{"compound": "monoclinic NaOH", "system": "(010) surface, 10.1 Å film", "method": "DFT (PBEsol)", "theoretical Eg (direct) [eV]": 2.807}
{"compound": "anatase HfO₂", "method": "DFT (r2SCAN)", "theoretical Eg (direct) [eV]": 5.179, "measured": "HfO2 (phase not stated): smallest direct gap = 5.9 eV"}
{"compound": "Pb2SeTe", "space_group": "P-1", "system": "(001) surface, 21.8 Å film", "method": "HSE06@PBE", "theoretical Eg (direct) [eV]": 0.875, "measured": "bulk PbSe0.5Te0.5 (alloy, Fm-3m): band gap = 0.3 eV (300 K, optical gap)"}
{"compound": "SnSi3CGe3", "space_group": "Cm", "system": "(010) surface, 3.8 Å film", "method": "DFT (PBEsol)", "theoretical Eg (direct) [eV]": 0.825}
{"compound": "hexagonal LaCl₃", "space_group": "P6₃/m", "system": "(0001) surface, 6.6 Å film", "method": "DFT (PBE)", "theoretical Eg (direct) [eV]": 3.355, "measured": "bulk LaCl3 (P63/m): optical gap = 6.53 eV (10 K, luminescence excitation spectrum)"}
{"compound": "θ-Al2O3", "space_group": "C2/m", "system": "(110) surface, 8.6 Å film", "method": "DFT (PBEsol)", "theoretical Eg (direct) [eV]": 3.147, "measured": "bulk Al2O3 (sapphire, R-3c): band gap = 9.0 eV (300 K)"}
{"compound": "Ga₃SeS₂", "space_group": "C2/m", "system": "isolated sheet, 1 layer", "method": "PBEsol+D3", "theoretical Eg (direct) [eV]": 2.285}
{"compound": "BaHgO₂", "space_group": "R-3m", "system": "(11-20) surface, 6.3 Å film", "method": "PBEsol+D3(BJ)", "theoretical Eg (direct) [eV]": 2.191}
{"compound": "LuScO₂Br₂", "space_group": "P4mm", "system": "isolated sheet, 2 layers", "method": "PBE+D3(BJ)", "theoretical Eg (direct) [eV]": 3.203}
{"compound": "SnSeS", "space_group": "P1", "system": "sheet, 1 layer", "method": "PBE+D3(BJ)", "theoretical Eg (direct) [eV]": 1.426}
{"compound": "HfSiO4", "space_group": "F-43m", "method": "DFT (LDA)", "theoretical Eg (direct) [eV]": 4.659}
{"compound": "NaInSeTe", "space_group": "C2/m", "system": "(100) surface, 12.0 Å film", "method": "HSE06@PBE", "theoretical Eg (direct) [eV]": 2.406}
{"compound": "1T-SnSe₂", "space_group": "P-3m1", "system": "isolated sheet, 5 layers", "method": "PBE+D3(BJ)", "theoretical Eg (direct) [eV]": 0.851, "measured": "bulk SnSe2 (P-3m1): smallest direct gap = 1.62 eV (optical measurement)"}
{"compound": "ZnTe", "space_group": "F-43m", "system": "(110) surface, 13.1 Å film", "method": "HSEsol", "theoretical Eg (direct) [eV]": 2.348, "measured": "bulk ZnTe (F-43m): band gap = 2.2 eV (approximate)"}
{"compound": "Cs₂ZrF₆", "space_group": "P-3m1", "system": "(10-10) surface, 16.1 Å film", "method": "HSE06@PBE", "theoretical Eg (direct) [eV]": 8.492}
{"compound": "LiSbSe₂", "space_group": "P4/nmm", "system": "isolated sheet, 1 layer", "method": "hybrid DFT (HSE06)", "remark": "doubtful: the gap is so narrow that the bands may be crossed or inverted", "theoretical Eg (direct) [eV]": 0.078}